Simulation summary

With vdW-DF2, we obtain for PbHgSSe (space group P3m1, No. 156) (external pressure of 2 GPa) a calculated minimum direct band gap of 0.527 eV.

Calculations on In₂PAs (space group P4̄m2, No. 115) with HSE06 yield a calculated minimum direct band gap of 0.425 eV.

Calculations on Pb₄Ge₂Se₄TeS (space group Amm2, No. 38) (constrained to the Pb₄Sn₂Se₄TeS lattice) with RPBE yield a calculated minimum direct band gap of 0.738 eV.

Calculations on trigonal Li₂ZrF₆ with PBE yield a calculated minimum direct band gap of 6.952 eV.

With PBE, we obtain for a 2D slab of WS₂ a calculated minimum direct band gap of 1.815 eV.

Calculations on HfZrSnGeO₈ (space group Pm, No. 6) (under uniaxial strain of -1.5% in the [001] direction, other dimensions fixed) with GW (G0W0 from PBEsol) yield a calculated minimum direct band gap of 3.983 eV.

With PBEsol, we obtain for MgZn₃O₄ (space group P3m1, No. 156) (-2.4% biaxial strain parallel to (0001)) a calculated minimum direct band gap of 1.080 eV. Measurements on Mg0.25Zn0.75O (alloy, wurtzite, P63mc) find a band gap of 3.8 eV (film, 300 K, optical absorption).

With revPBE, we obtain for MgSiO3 (space group R3c) (-2.4% uniaxial strain along [1-100], other dimensions held) a calculated minimum direct band gap of 5.264 eV. Measurements on unstrained MgSiO3 (enstatite, Pbca) find a band gap of 8.8 eV (300 K, normal-incidence specular reflectance).

With HSE06@PBE, we obtain for Ta₂O₅ (space group Cm, No. 8) (+3% [001] uniaxial strain) a calculated minimum direct band gap of 4.934 eV. In the lab, unstrained Ta2O5 (Amm2) shows a band gap of 4.0 eV (powder, diffuse reflectance).

With HSE06@PBE, we obtain for Mg₂GeSiN₄ (space group Pc, No. 7) (+3.6% [100] uniaxial strain) a calculated minimum direct band gap of 4.831 eV.

With TPSS, we obtain for AlB₂N₃ (space group Cmc2₁, No. 36) (+1.6% biaxial strain parallel to (010)) a calculated minimum direct band gap of 4.879 eV.

With HSE06, we obtain for a 2D slab of In₂TeSe (+2% in-plane biaxial strain) a calculated minimum direct band gap of 1.960 eV.

With PBE, we obtain for a 2D slab of Bi₆SSe₂Te₆ a calculated minimum direct band gap of 1.251 eV.

Calculations on LuY₂O₄Cl (space group P4/mmm, No. 123) with r2SCAN yield a calculated minimum direct band gap of 2.648 eV.

With HSE06@PBE, we obtain for RbCaBr₂I (space group Pmma, No. 51) a calculated minimum direct band gap of 4.420 eV.

Calculations on Y₆InAlN₈ (space group C2/m, No. 12) (-0.75% [100] uniaxial strain) with HSE06+D3(BJ)-ATM yield a calculated minimum direct band gap of 1.815 eV.

With GLLB-SC, we obtain for YIn₂N₃ (space group C2/c, No. 15) (-3% biaxial strain parallel to (001)) a calculated minimum direct band gap of 2.207 eV.

Calculations on zinc-blende ZnTe (+2.4% biaxial strain parallel to (001)) with PBE0@PBE yield a calculated minimum direct band gap of 2.661 eV. Experiment gives unstrained ZnTe (cubic, F-43m) a band gap of 2.25 eV (300 K).

With LDA, we obtain for InGa₃O₆ (space group R3, No. 146) (-0.75% [0001] uniaxial strain) a calculated minimum direct band gap of 2.308 eV. When In0.5Ga1.5O3 (alloy, monoclinic beta-Ga2O3 type (dominant), C2/m) is measured, the band gap is 4.55 eV (film).

Calculations on La₂O₃ (space group P6/mmm, No. 191) (-2% biaxial strain parallel to (0001)) with PBE yield a calculated minimum direct band gap of 1.883 eV. Experimentally, La2O3 (C-form, Ia-3) has an optical gap of 5.6 eV (film, onset of strong absorption, UV absorption edge).

Calculations on Ga₃AlO₆ (space group Cm, No. 8) (+1.5% biaxial strain parallel to (001)) with HSE06@PBE yield a calculated minimum direct band gap of 4.291 eV. Experimentally, Al0.5Ga1.5O3 (alloy, monoclinic beta, C2/m) has a band gap of 5.15 eV (film, XPS energy loss onset).

Calculations on rutile HfO₂ (space group P4₂/mnm, No. 136) (+2.4% [100] uniaxial strain) with HSEsol yield a calculated minimum direct band gap of 5.486 eV. Experimentally, unstrained HfO2 (phase not stated) has a smallest direct gap of 5.9 eV.

Calculations on ZrTi₃O₈ (space group Cmmm, No. 65) with HSE03 yield a calculated minimum direct band gap of 3.474 eV.

Calculations on K₂Al₂SSe₃ (space group P3m1, No. 156) (constrained to the Tl₂Al₂SSe₃ lattice) with HSE06 yield a calculated minimum direct band gap of 0.727 eV.